Computed values

formula; space group; system; theory; remark; V/N [Å3/atom]; expt.
P-AuBr; -; -; r2SCAN+rVV10; -; 27.4; volume = 28.02 Å³/atom (diffraction)
TaNb3As2P2; Cm; (010) plane strained biaxially by +1.5%; PBEsol; -; 16.6; -
LuYO3; P3m1; (0001) plane strained biaxially by -1%; PBEsol; -; 12.6; -
Mg5S4Se; R3m; -; PET-MAD-S 1.6 (machine-learned potential); -; 23.4; -
Fe3Co2Pd5; C2/m; (100) plane strained biaxially by -0.8%; SevenNet-l3i5 (machine-learned potential); -; 13.6; -
Bi2CS; Cm; -; SevenNet-l3i5 (machine-learned potential); doubtful: this method may have relaxed the cell to another structure than the given one; 21.2; -
Sc2CuS3Se; P-6m2; uniaxial strain ε = -1.5% along [11-20]; LDA; -; 20.0; -
PdAuAg6In4; Cm; -; PBEsol; -; 18.0; -
Au5Sn; R32; uniaxial strain ε = -3% along [1-100]; PET-OMat-S (machine-learned potential); -; 18.9; unstrained Au5Sn (R32): volume = 17.88 Å³/atom (diffraction)
Hf3Zr2O10; I4/mmm; -1.5% biaxial strain in the (001) plane; r2SCAN; -; 10.5; -
ScInN2; P-3m1; uniaxial strain ε = +1.2% along [0001]; PET-MAD-S 1.6 (machine-learned potential); -; 12.0; -
AgGaSi; F-43m; -; PET-OMat-S (machine-learned potential); -; 19.0; -